DFT results

Q: What does EAM (force field) give for hexagonal Ni3Pt (space group P-6m2, hexagonal)?
A: The atomic volume is 11.7 Å^3/atom.

Q: What does PET-OMAD-S+D3(BJ) (machine-learned potential) give for monoclinic ScNbP2I2 (space group Pm, monoclinic)?
A: The atomic volume is 24.6 Å^3/atom.

Task: estimate the PBE result for orthorhombic ZrSi2O6 (space group C222, orthorhombic).
Answer: atomic volume 17.4 Å^3/atom

Q: What does MACE-MPA-0 (machine-learned potential) give for tetragonal Ba2TiPbO6 (space group P4/mmm, tetragonal) (at 4 GPa)?
A: The atomic volume is 14.3 Å^3/atom.

Q: What does GFN1-xTB (tight binding) give for hexagonal ZrMoS4 (space group P-6m2, hexagonal) (under biaxial strain of +3% in the (0001) plane) (remark: doubtful: it relaxed to a cell whose proportions differ from the given one's by over 8%)?
A: The atomic volume is 20.4 Å^3/atom.

Q: What does PET-MAD-S 1.6 (machine-learned potential) give for orthorhombic CrCS (space group Pmn21, orthorhombic) (ε_[001] = -1%, uniaxial)?
A: The atomic volume is 11.0 Å^3/atom.

Q: What does BLYP give for orthorhombic Ta3AlC4 (space group Cmmm, orthorhombic)?
A: The atomic volume is 11.2 Å^3/atom.

Task: estimate the PET-MAD-S 1.6 (machine-learned potential) result for tetragonal GaSb (space group I-4m2, tetragonal) (ε_[110] = -0.75%, uniaxial).
Answer: atomic volume 23.4 Å^3/atom

Task: estimate the PBEsol result for Ce2NAs (space group P3m1).
Answer: atomic volume 25.0 Å^3/atom

Task: estimate the PBE result for cubic double perovskite Sr2CrReO6 (remark: doubtful).
Answer: atomic volume 12.1 Å^3/atom

Q: What does vdW-DF-C09 give for monoclinic Mg2SSe (space group Cm, monoclinic)?
A: The atomic volume is 24.8 Å^3/atom.

Q: What does LDA give for trigonal W2SeTe3 (space group P3m1, trigonal) (ε_[11-20] = +2.4%, uniaxial)?
A: The atomic volume is 23.1 Å^3/atom.

Q: What does MEAM (force field) give for L10 CoFe (at 7.5 GPa)?
A: The atomic volume is 11.3 Å^3/atom.
As measured, CoFe (Pm-3m) at ambient pressure has a volume of 11.66 Å³/atom (diffraction).

Q: What does LDA give for B2NP (space group P-6m2) (at 3 GPa)?
A: The atomic volume is 11.7 Å^3/atom.

Q: What does PBE give for Laves phase RbBi2?
A: The atomic volume is 38.2 Å^3/atom.

Q: What does PBEsol give for zinc-blende CdTe (space group F-43m, cubic)?
A: The atomic volume is 34.4 Å^3/atom.
Experimentally, CdTe (F-43m) has a volume of 34.01 Å³/atom (diffraction).